DFT (LDA) predicts that ZrCl4 (P2/c) has a formation energy of -2.18 eV/atom. Measurements on ZrCl4 (P2/c) find a formation enthalpy of -233 kcal/mol (298 K).
DFT-PBEsol predicts that As substituting for Se in a sheet of SnSeTe (25% As) has a vertical distance between the top and bottom atoms of 3.513 Å, an average nearest-neighbor distance at the 3-coordinate dopant site of 2.677 Å and a ΔA_atom/A_atom of -1.934 %.
HSE06@PBE predicts that a sheet of delta-GaSe (P63mc) (1 layer) has a calculated minimum vertical band gap of 3.002 eV. Measurements on GaSe (P63mc) find a band gap of 2.3 eV (film, 3 layers, 77 K, scanning tunnelling spectroscopy).
GW (G0W0 from PBE) predicts that AlBN2 (P-4m2) has a calculated band gap Eg of 4.58 eV.
DFT-PBEsol predicts that the Sn_P defect in Mo2PAs3 (Cm) (substitution level 1/6) has a lattice parameter a of 8.982 Å, a unit-cell parameter b of 3.259 Å, a cell length c of 7.647 Å, an average nearest-neighbor distance at the 6-coordinate dopant site of 2.698 Å and a lattice volume change on a per-atom basis of 1.807 %.
WC gives the neutral W_i defect in ReO3-type WO3 (32 atoms per supercell) (remark: doubtful: the moment doesn't fit the electron count, so bands are partly filled on this k-mesh) a net μ_spin per cell of 3.037 μB and a largest single-site spin moment (m_max) of 2.239 μB.
DFT-PBE predicts that Zr2SnSiO8 (I-4m2) has an εs of 36.6.
PET-OMAD-S (machine-learned potential) gives Si2GeSn (P3m1) a V/N of 24.0 Å3/atom.
DFT-PBE gives the (11-20) MgZnO2 surface (P3m1) (t_film = 8.2 Å) a VBM depth below vacuum of 5.75 eV.
SCAN gives the (0001) surface of SnO2 (P3221) (10.6 Å film) a VBM depth below vacuum of 7.84 eV. Experiment gives SnO2 (P42/mnm) an ionisation energy of 7.9 eV (valence band maximum relative to vacuum).
DFT-PBE gives the (100) SnSi2CGe2 surface (Imm2) (t_film = 5.4 Å) a calculated band gap Eg of 0.00 eV.
DFT-PBEsol predicts that As substituting for Se in pyrite-type ZnSe2 (Pa-3) (1 in 16) has a substitutional energy of 0.73 eV.
DFT-r2SCAN predicts that NaTaN2 (R-3m) has a formation energy of -1.15 eV/atom.
DFT-PBE predicts that a 2D sheet of MnFeCl4 (C2/m) (2-layer slab) has a density of states at the Fermi level of 0.942 states/eV per atom, a spin polarization near EF of -100 % and a largest single-site spin moment (m_max) of 4.385 μB.
DFT-r2SCAN gives the (11-20) surface of NaNbO3 (R3c) (5.5 Å film) a surface energy σ of 0.84 J/m².
DFT-r2SCAN predicts that the Se_Te defect in Pb3S2Te (P-3m1) (substitution level 1/4) has a lattice parameter a of 4.336 Å, a cell length c of 10.62 Å, an average nearest-neighbor distance at the 6-coordinate dopant site of 3.128 Å and a lattice volume change on a per-atom basis of -1.347 %.